BeAl2O4 (Pnma) by DFT (r2SCAN) => formation energy -3.2 eV/atom [expt.: formation enthalpy = -2300.8 kJ/mol, or -3.4066 eV/atom (chrysoberyl, 298.15 K)]
triclinic lithium vanadium fluorophosphate (LiV(PO₄)F) (P1̄) by r2SCAN+U => formation energy -2.7 eV/atom
orthorhombic Sr₃CrO₆ (Cmc2₁) by DFT (r2SCAN) => formation energy -2.6 eV/atom
trigonal SrHfTeO₆ (P312) by DFT (r2SCAN) => formation energy -2.6 eV/atom
tetragonal CuBe₂GaSe₄ (I4̄2m) by hybrid DFT (HSE06) => formation energy -0.8 eV/atom
trigonal Mg₂AuGa₃ (P3m1) by DFT (r2SCAN) => formation energy -0.3 eV/atom
cubic ytterbium(II) bromide (YbBr₂) (Fm3̄m) by DFT (r2SCAN) => formation energy -2.1 eV/atom
orthorhombic InAsSe (Pnma) by r2SCAN+rVV10 => formation energy -0.4 eV/atom
orthorhombic Ti₃Mo₃B₄ (Amm2) by DFT (r2SCAN) => formation energy -0.7 eV/atom
triclinic Ca₄Ti₄O₁₁ (P1) by r2SCAN+U => formation energy -3.3 eV/atom
Rb2LiTbCl6 (I4/m) by DFT (r2SCAN) => formation energy -2.4 eV/atom
orthorhombic Ca₃Ga₄O₉ (Cmm2) by DFT (r2SCAN) => formation energy -2.6 eV/atom
In4SnBi4 (I4/m) by r2SCAN+rVV10 => formation energy 0.1 eV/atom
rhombohedral Bi₆SnO₁₂ (R3̄) by DFT (r2SCAN) => formation energy -1.2 eV/atom
1T-zirconium ditelluride (P3̄m1) by optB86b-vdW => formation energy -0.9 eV/atom [expt.: formation enthalpy = -294.1 kJ/mol (powder, 298.15 K, fluorine combustion calorimetry)]
orthorhombic perovskite ytterbium chromite by r2SCAN+U => formation energy -3.0 eV/atom
tetragonal Sc₂O (I4₁/amd) by r2SCAN+rVV10 => formation energy -2.2 eV/atom
orthorhombic CaSn₂O₃ (Pnma) by r2SCAN+rVV10 => formation energy -2.0 eV/atom
orthorhombic Ag₂PbGeS₄ (Ama2) by DFT (r2SCAN) => formation energy -0.4 eV/atom [expt.: Ag2PbGeS4 (phase not stated): formation enthalpy = -303.6 kJ/mol (298 K, saturated solid solution based on the compound, extrapolated from 240-290 C, EMF)]
trigonal LiZr₃Te₆ (P3̄m1) by rev-vdW-DF2 => formation energy -0.9 eV/atom
Cs2HgTe (Fm-3m) by r2SCAN+rVV10 => formation energy -0.9 eV/atom
beta′-molybdenum(VI) oxide by r2SCAN+U => formation energy -1.9 eV/atom [expt.: MoO3 (Pnma): formation enthalpy = -760 kJ/mol]
rhombohedral PbSb₂Te₄ (R3̄m) by HSE06+D3 => formation energy -0.2 eV/atom
orthorhombic RbAu₃Cd₅ (Cmcm) by DFT (r2SCAN) => formation energy -0.2 eV/atom
orthorhombic MgNiSi₂ (Cmcm) by DFT (r2SCAN) => formation energy -0.3 eV/atom
monoclinic Mg₂Si₂AsP₃ (C2) by r2SCANh => formation energy -0.5 eV/atom
zincospiroffite (Zn₂Te₃O₈) by DFT (r2SCAN) => formation energy -1.3 eV/atom [expt.: formation enthalpy = -1722 kJ/mol (powder, 298.15 K, acid-solution calorimetry in 5 N HCl)]
tetragonal La₂PtO₄ (I4/mmm) by DFT (r2SCAN) => formation energy -2.8 eV/atom
ZnMoN2 (P63mc) by r2SCANh => formation energy -0.4 eV/atom
triclinic Tl₃SiTe₃ (P1̄) by r2SCAN+rVV10 => formation energy -0.3 eV/atom
Cd4Ta2O9 (P-3c1) by hybrid DFT (HSE06) => formation energy -2.0 eV/atom
trigonal Ge₂Te₃ (P3̄1m) by r2SCAN+U+rVV10 => formation energy 0.0 eV/atom